Calculated properties

Within PBEsol, InGaNAs in P3m1, #156 (+2.4% uniaxial strain along [0001], other dimensions held) is found to have a nearest-neighbor distance averaged over all atoms of 2.146 Å, a minimum first-shell distance around N of 1.961 Å and a maximum distance from N to its first-shell neighbors of 1.961 Å.
Zn3HgSeSTe2 in P3m1 was studied in Stillinger-Weber (force field), where its elastic stiffness c44 equals 23.17 GPa.
RuSe$_2$ in Pnnm, #58 was studied in GW (G0W0@PBEsol), where its calculated VBM–CBM gap equals 0.62 eV. As measured, RuSe2 (Pa-3) has a band gap of 0.9 eV.
SiO$_2$ in Fd-3m, #227 (-2.4% uniaxial strain along [001]) was studied in PBE+D3(BJ), where its average volume per atom equals 17.5 Å3/atom. Measurements on unstrained SiO2 (Fd-3m) find a volume of 15.04 Å³/atom (diffraction).